DFT results

compound	symmetry	case	functional	remark	result	measured
Zr4Si3Ge	P2/m, monoclinic	keeping the Ti4Si3Ge lattice	GGA-PBE	-	near-Fermi-level density of states (DOS, window half-width ≈ 0.2 eV) 0.352 states/eV per atom	-
Nd2CuO4 (neodymium copper oxide)	I4/mmm, tetragonal	keeping the Gd2CuO4 lattice	DFT-LDA	-	near-Fermi-level density of states (DOS, window half-width ≈ 0.2 eV) 2.674 states/eV per atom; spin polarisation near the Fermi level 97.36 %; maximum site-projected spin moment 2.703 μB	unstrained Nd2CuO4 (I4/mmm): ordered moment = 1.3 μB (for Nd, 0.4 K, neutron diffraction)
Mn2FeCo	Pmm2, orthorhombic	uniaxial [001] strain of -1%	GGA-PBEsol	doubtful	near-Fermi-level density of states (DOS, window half-width ≈ 0.2 eV) 1.104 states/eV per atom; mean carrier speed at the Fermi energy 2.838 10⁵ m/s; strain energy per atom 1.438 meV per atom; uniaxial stress (tension positive) -4.721 GPa	-
CoB	Pnma	+2.4% uniaxial strain along [010]	rSCAN	doubtful	near-Fermi-level density of states (DOS, window half-width ≈ 0.2 eV) 0.168 states/eV per atom	-
FeS	P4/nmm	-	rev-vdW-DF2	-	near-Fermi-level density of states (DOS, window half-width ≈ 0.2 eV) 0.543 states/eV per atom; mean carrier speed at the Fermi energy 3.078 10⁵ m/s	-
Ga2NAs	P3m1, trigonal	-	revPBE+D3(BJ)	-	near-Fermi-level density of states (DOS, window half-width ≈ 0.2 eV) 0.134 states/eV per atom	-
Ni (nickel)	Fm-3m, cubic	-	GGA-PBE	-	near-Fermi-level density of states (DOS, window half-width ≈ 0.2 eV) 1.713 states/eV per atom; mean carrier speed at the Fermi energy 2.766 10⁵ m/s; spin polarisation near the Fermi level -79.83 %; shear modulus (VRH average) 96.11 GPa; Young's modulus E in the Hill approximation 248.3 GPa; elastic stiffness coefficient c11 278.6 GPa	shear modulus = 77 GPa (approximate), Young's modulus = 215 GPa (99% Ni), C11 = 246.5 GPa (fcc)
BaLaAl8	Cmmm, orthorhombic	-	r²SCAN	doubtful	near-Fermi-level density of states (DOS, window half-width ≈ 0.2 eV) 0.337 states/eV per atom	-
AuZr2	I4/mmm, tetragonal	-	GGA-PBE	-	near-Fermi-level density of states (DOS, window half-width ≈ 0.2 eV) 0.526 states/eV per atom; mean carrier speed at the Fermi energy 4.205 10⁵ m/s	-
LiLaAg2	P4/mmm, tetragonal	-	LDA (VWN)	-	near-Fermi-level density of states (DOS, window half-width ≈ 0.2 eV) 0.649 states/eV per atom; mean carrier speed at the Fermi energy 5.173 10⁵ m/s	-
TaNi3GeSi3	Pm	+1.5% biaxial strain in the (001) plane	GGA-PBE	-	near-Fermi-level density of states (DOS, window half-width ≈ 0.2 eV) 0.437 states/eV per atom; strain energy per atom 4.048 meV per atom; mean in-plane normal stress in the tension-positive convention 2.862 GPa	-
TaCrMoC3	P3m1, trigonal	under biaxial strain of -2% in the (0001) plane	GGA-PBEsol	-	near-Fermi-level density of states (DOS, window half-width ≈ 0.2 eV) 0.491 states/eV per atom; spin polarisation near the Fermi level 4.11 %; maximum site-projected spin moment 1.550 μB	-
RbTiOSe	Pmm2, orthorhombic	-	DFT-LDA	-	near-Fermi-level density of states (DOS, window half-width ≈ 0.2 eV) 0.594 states/eV per atom; mean carrier speed at the Fermi energy 2.091 10⁵ m/s; spin polarisation near the Fermi level 88.99 %; maximum site-projected spin moment 0.900 μB	-
MoPt2	Immm, orthorhombic	shear strain of +3% between the [001] and [010] directions	GGA-PBEsol	-	near-Fermi-level density of states (DOS, window half-width ≈ 0.2 eV) 0.600 states/eV per atom; mean carrier speed at the Fermi energy 5.384 10⁵ m/s; strain energy per atom 8.598 meV per atom; stress in shear 6.130 GPa	-
ε-copper(I) antimonide	-	-	SCAN	-	near-Fermi-level density of states (DOS, window half-width ≈ 0.2 eV) 0.254 states/eV per atom	-
Ru4Co	P-3m1, trigonal	keeping the Ru4Ir lattice	GGA-PBE	-	near-Fermi-level density of states (DOS, window half-width ≈ 0.2 eV) 0.998 states/eV per atom; spin polarisation near the Fermi level -12.24 %; maximum site-projected spin moment 1.657 μB	-
Hf2Hg	I4/mmm	-	GGA-PBE	-	near-Fermi-level density of states (DOS, window half-width ≈ 0.2 eV) 0.787 states/eV per atom; mean carrier speed at the Fermi energy 3.602 10⁵ m/s	-
MoAl2	P4/mmm, tetragonal	under biaxial strain of -0.75% in the (001) plane	DFT-LDA	-	near-Fermi-level density of states (DOS, window half-width ≈ 0.2 eV) 0.506 states/eV per atom; mean carrier speed at the Fermi energy 4.307 10⁵ m/s	-
WMo3N2	Imm2, orthorhombic	under biaxial strain of -0.8% in the (100) plane	GGA-PBE	-	near-Fermi-level density of states (DOS, window half-width ≈ 0.2 eV) 0.566 states/eV per atom; strain energy per atom 3.210 meV per atom; mean in-plane normal stress in the tension-positive convention -5.141 GPa	-
WVO4	Cmmm, orthorhombic	+2.4% [100] uniaxial strain, lateral dimensions fixed	GGA-PBE	-	near-Fermi-level density of states (DOS, window half-width ≈ 0.2 eV) 0.430 states/eV per atom; spin polarisation near the Fermi level 59.87 %; maximum site-projected spin moment 1.700 μB; strain energy per atom 10.24 meV per atom; uniaxial stress (tension positive) 12.81 GPa	-
Cr4ZnSiC2	P-6m2, hexagonal	under biaxial strain of -0.8% in the (0001) plane	r²SCAN	-	near-Fermi-level density of states (DOS, window half-width ≈ 0.2 eV) 0.586 states/eV per atom	-
LuGaSn	Imma	-	WC	-	near-Fermi-level density of states (DOS, window half-width ≈ 0.2 eV) 0.524 states/eV per atom	-
MnFe3Pt2Pd2	Pmmm, orthorhombic	-	RPBE	-	near-Fermi-level density of states (DOS, window half-width ≈ 0.2 eV) 0.947 states/eV per atom; spin polarisation near the Fermi level -52.07 %; maximum site-projected spin moment 3.321 μB	-
MoVB2	I41md, tetragonal	-	GGA-PBE	-	near-Fermi-level density of states (DOS, window half-width ≈ 0.2 eV) 0.440 states/eV per atom	-